Computed values

formula  symmetry  system  method  remark  result  experiment
PdAlSb  F-43m  -  PBEsol  -  density of states within about 0.2 eV of the Fermi level 0.278 states/eV per atom; mean Fermi velocity 8.383 10⁵ m/s  -
Sr6SnO8  Fm-3m, cubic  -  PBEsol  without LO-TO splitting  highest zone-center phonon 487 cm⁻¹  -
Mg8Ir2MnCu  P422  -  MS-B86bl  not the ground state  density of states within about 0.4 eV of the Fermi level 0.486 states/eV per atom; spin polarisation near the Fermi level -27.68 %; largest spin moment on one atom 3.959 μB  -
D019 WCo3  P63/mmc  -1% biaxial strain in the (0001) plane  PBEsol  without LO-TO splitting  highest zone-center phonon 319 cm⁻¹  -
ZrHf2B6  P6/mmm, hexagonal  -  r2SCAN  -  formation energy -1.1 eV per atom  -
gamma-magnesium dihydride  -  initially orthorhombic Pca2_1  r2SCAN  -  transverse speed of sound in a polycrystal 4.992 km/s; elastic Debye temperature 767.7 K  -
Ru4Al3Si  Pmmm, orthorhombic  -  HSE06  -  bulk modulus 242 GPa  -
ordered Si1.5Ge1.5N4  R-3m, rhombohedral  -  HSE06  -  density 5.483 g/cm³; mean distance to the nearest neighbour 1.876 Å; lattice constant a 5.608 Å; lattice constant c 13.82 Å; mean distance from the Ge site to its first shell of neighbours 1.903 Å  -
La3YAs4  Cmmm, orthorhombic  -  HSE06  -  volume 28 Å³ per atom  -
PbBrI  R-3m, rhombohedral  external pressure of 3 GPa  LAK  -  theoretical smallest direct gap 2.346 eV  -
BaRuCdH6  Cm, monoclinic  -  rev-vdW-DF2  -  volume 12 Å³ per atom  -
PdAl  P213, cubic  -  MEAM (force field)  without LO-TO splitting  highest zone-center phonon 312 cm⁻¹  -
Cs2K2OBr2  I4/mmm, tetragonal  -  r2SCAN  -  theoretical band gap 1.7 eV  -
ordered W0.75Mo0.25S0.5Se1.5  P3m1, trigonal  (0001) in-plane biaxial strain of +0.75%  GFN1-xTB (tight binding)  doubtful: it relaxed to a cell whose proportions differ from the given one's by over 8%; without LO-TO splitting  highest zone-center phonon 430 cm⁻¹  -
L12 FePd3  -  (110) in-plane biaxial strain of +4.5%  PBEsol  -  volume 15 Å³ per atom  -
MgLu2GeO6  R3, rhombohedral  (0001)-plane biaxial strain: +2.4%, cell clamped out of plane  PBEsol+D3(BJ)  -  theoretical smallest direct gap 3.661 eV  -
Sr2Cr2OTe2F2  I4/mmm, tetragonal  external pressure of 12 GPa  PBEsol  -  density of states within about 0.2 eV of the Fermi level 0.430 states/eV per atom; spin polarisation near the Fermi level 26.50 %; largest spin moment on one atom 1.714 μB  -
Ba2PdO4  Cmmm, orthorhombic  -  r2SCAN  -  formation energy -1.9 eV per atom  -
TaNb2AlB8  P6/mmm, hexagonal  -  r2SCAN  -  formation energy -0.6 eV per atom  -
ordered K0.5Rb1.5Se0.5Te0.5  R3m, rhombohedral  -  r2SCAN  -  highest zone-centre vibration of the computed cell 112.4 cm⁻¹; energy of mixing from Rb4SeTe and K4SeTe in the R-3m structure 10.60 meV/atom  -
Mg2Si  Fm-3m  +1.2% uniaxial strain along [001]  r2SCAN  -  volume 21 Å³ per atom  unstrained Mg2Si (Fm-3m): volume = 21.34 Å³/atom (diffraction)
MgFePt2  P4/mmm  -0.5% biaxial strain in the (001) plane  revTPSS  -  density of states within about 0.2 eV of the Fermi level 0.483 states/eV per atom; mean Fermi velocity 5.495 10⁵ m/s; spin polarisation near the Fermi level -42.64 %; largest spin moment on one atom 3.063 μB; energy relative to the unstrained cell 0.666 meV/atom; mean in-plane stress, positive in tension -1.290 GPa  -
α-oxygen  -  external pressure of 4.5 GPa  r²SCAN+D3(BJ)  -  volume 12 Å³ per atom  -
YAgO2  C2/m, monoclinic  -  PBEsol  doubtful: it relaxed to a cell whose proportions differ from the given one's by over 8%  lowest optical phonon at the zone centre (negative if imaginary) 90.91 cm⁻¹; mean electronic relative permittivity 5.142; long-wavelength refractive index (mean over directions) 2.268  -